| formula | symmetry | system | functional | volume [Å³ per atom] | observed |
|---|---|---|---|---|---|
| antifluorite Rb2S | Fm-3m | at 4 GPa | PBEsol | 32.1 | Rb2S (Fm-3m) at ambient pressure: volume 37.31 Å³/atom (diffraction) |
| CdPd2Ca2 | Immm | - | LDA | 21.1 | - |